DFT results

Formula; Symmetry; observed; Theory; Volume [Å³ per atom]
CdP₂ (cadmium diphosphide); R3m; CdP2 (Pna21): volume = 23.07 Å³/atom (diffraction); r²SCAN+rVV10; 22
AlGa₄B₃As₈; Pmm2; -; r2SCAN; 19